Zr3B2 (P4/mbm) was studied in r2SCAN, where its volume equals 15.2 Å³/atom. Within PET-OMat-S (machine-learned potential), diplatinum silicide (P6_3/mmc) is found to have a volume of 15.2 Å³/atom. When Pt2Si (I4/mmm) is measured, the volume is 15.49 Å³/atom (diffraction). Within WC, TaTi (P4/nmm) is found to have a volume of 17.2 Å³/atom. CuGeSiP3 (Cc) was studied in PET-MAD-S 1.6 (machine-learned potential), where its volume equals 18.5 Å³/atom. ZrFe5B2 (Immm) was studied in r2SCAN, where its volume equals 11.2 Å³/atom. Sc6ZrTi (Pmm2) was studied in r2SCAN, where its volume equals 23.6 Å³/atom. CrFe2Al (P4/mmm) was studied in PET-OMat-S (machine-learned potential), where its volume equals 11.3 Å³/atom. TiNb3SSe7 (P3m1) was studied in rVV10, where its volume equals 22.3 Å³/atom.